Computed values

[DFT-r2SCAN] coesite (silica): shear modulus of elasticity = 62.5 GPa, modulus of elasticity = 156 GPa, Poisson ratio = 0.25, crystal density = 2.90 g/cm^3, bulk modulus (K) = 101 GPa, universal anisotropy = 0.75 [measured: shear modulus 60.2 GPa (polycrystal), Young's modulus 157.06 GPa (coesite, 298 K, isotropic aggregate average from single-crystal elastic constants), Poisson's ratio 0.274 (coesite, 298 K, isotropic aggregate average from single-crystal elastic constants), density 2270 kg/m³ (α tridymite), bulk modulus 101 GPa (coesite)]
[r2SCAN+rVV10] InYFr2Br6 (Fm-3m, #225): zz component of the Fr electric-field-gradient tensor in its principal axis system = 0.00 ×10²¹ V/m², zz component of the Y electric-field-gradient tensor in its principal axis system = 0.00 ×10²¹ V/m², zz component of the In electric-field-gradient tensor in its principal axis system = 0.00 ×10²¹ V/m², zz component of the Br electric-field-gradient tensor in its principal axis system = 9.55 ×10²¹ V/m², ηQ(Br) = 0.00, abs(CQ) for Br = 71.3 MHz
[DFT-r2SCAN] Ti3AuH3 (Pm-3n) (remark: metallic, and in good metals electrons carry most of the heat): ratio of bulk to shear moduli (K/G) = 1.83, longitudinal wave velocity = 5.78 km s⁻¹, transverse sound velocity = 3.25 km s⁻¹, average sound velocity = 3.61 km s⁻¹, characteristic Debye temperature Θ = 492 K, theoretical minimum κL = 1.4 W m-1 K-1
[r2SCAN+rVV10] YInTe3 (Ama2): number of electrons in occupied 5p states per Te atom = 4.5, barycentre of the filled part of the Te 5p band referenced to the valence band edge Ev = -1.91 eV
[r2SCAN+rVV10] PtNb2Se4S2 (C2/m, #12): ratio of absorption cross-section to particle volume for a small sphere suspended in water at wavelengths of 400 to 700 nm = 7.9 μm²/μm³, ratio of absorption cross-section to particle volume for a small sphere suspended in water at wavelengths of 700 to 1350 nm = 5.1 μm²/μm³
[r2SCAN+rVV10 shifted to the HSE06 gap] YbO2F2 (C2/m, #12): long-wavelength index of refraction = 1.99, electronic contribution to the dielectric constant = 3.98, 589 nm refractive index = 2.47, long-wavelength refractive-index anisotropy = 0.971, optical birefringence at 589 nm = 1.961, direct absorption edge (α = 1 μm⁻¹) = 2.56 eV
[DFT-r2SCAN] Ga4In3AgSr2 (P-4m2, #115): volume per atom = 24.0 Å3/atom
[DFT-r2SCAN] Au3PdSr6 (P21/m, #11): number of electrons in occupied 4d states per Pd atom = 9.7, occupied Pd 4d band centre relative to EF = -2.67 eV, number of electrons in occupied 5d states per Au atom = 9.9, occupied Au 5d band centre relative to EF = -4.75 eV
[r2SCAN+rVV10] C14H10Cl2O2 (P-1, #2): average Bader charge of C = 0.07 e, average Bader charge of H = 0.18 e, average Bader charge of O = -1.13 e, average Bader charge of Cl = -0.25 e
[r2SCAN+rVV10] Bi2Sn3S8 (C2/m): calculated energy band gap = 0.11 eV
[DFT-HSE06] CrNi2Se4 (P-1, #2): calculated energy band gap = 0.00 eV
[DFT-r2SCAN] GdNiAl4 (Cmcm) (remark: metallic, and in good metals electrons carry most of the heat): Wiedemann–Franz estimate of the electron thermal conductivity in PBEsol at 300 K = 35 W m-1 K-1, ratio of bulk to shear moduli (K/G) = 1.47, longitudinal wave velocity = 5.96 km s⁻¹, transverse sound velocity = 3.56 km s⁻¹, average sound velocity = 3.94 km s⁻¹, characteristic Debye temperature Θ = 454 K, theoretical minimum κL = 1.1 W m-1 K-1
[r2SCAN+rVV10] C6H6Br2Cl2CuN4 (C2/c, #15): zz component of the Cu electric-field-gradient tensor in its principal axis system = -7.37 ×10²¹ V/m², ηQ(Cu) = 0.38, abs(CQ) for Cu = 39.2 MHz, highest nuclear quadrupole resonance frequency of copper = 20.1 MHz, zz component of the Br electric-field-gradient tensor in its principal axis system = 25.8 ×10²¹ V/m², ηQ(Br) = 0.43
[DFT-r2SCAN] Sn2Ag2La (P21/m, #11): plasma frequency = 3.39 eV, √⟨v_F²⟩ = 5.00 ×10⁵ m/s, ρ0λ product = 23.0 ×10⁻¹⁶ Ω m², smallest principal plasma frequency = 2.93 eV, highest plasma frequency ωp in any direction = 3.69 eV, figure of merit ρλ along the optimal transport axis = 20.2 ×10⁻¹⁶ Ω m²
[DFT-r2SCAN] Ir4MgLa2Ge3 (P-4m2, #115): ε′(633 nm) = 6.4, absorptive part ε2 of the complex permittivity for 633 nm light = 17
[DFT-r2SCAN] Al7Co2Y3 (R-3m, #166): calculated energy band gap = 0.00 eV
[DFT-r2SCAN] Ag2CuCa3 (Pnma, #62): maximum ρλ over the transport axes = 62.4 ×10⁻¹⁶ Ω m²
[r2SCAN+U] Ti5Ba2O9 (Pmm2, #25): total magnetic moment per atom = 0.00 μ_B/atom
[DFT-r2SCAN] MnCdMgTe3 (P3m1, #156): paramagnetic Curie–Weiss temperature = -234 K
[r2SCAN+rVV10] LiIn2GaI4 (P2/m): average Bader charge of Li = 0.92 e, average Bader charge of In = 0.62 e, average Bader charge of Ga = 0.54 e, average Bader charge of I = -0.68 e
[DFT-r2SCAN] Cs2SO4 (Pnma): electron effective mass along a = 0.43 m0, conduction-band effective mass along c = 0.44 m0, electron mass parallel to the b-axis = 0.45 m0
[r2SCAN+U] SnCrSr2O6 (C2/m, #12): Cr-projected spin moment magnitude from a calculation with spin-orbit coupling = 1.69 Bohr magnetons, total spin magnetization with SOC = 2.00 μB per formula unit
[r2SCAN+rVV10] RhFr4O4 (C2/m, #12): electron effective mass mn* (density of states) = 5.1 m0, conduction-band effective DOS at 300 K = 2.9e+20 per cm³, energy distance to the next-lowest conduction band with the same spin orientation = 0.00 eV, mh = 20 m0, hole density-of-states effective mass = 11 m0, valence-band effective DOS at 300 K = 9.8e+20 per cm³
[r2SCAN+U] VSc3Na4O8 (R-3m, #166): average Bader volume per Na atom = 7.8 Å^3, average Bader volume per Sc atom = 8.3 Å^3, average Bader volume per V atom = 8.3 Å^3, average Bader volume per O atom = 14.7 Å^3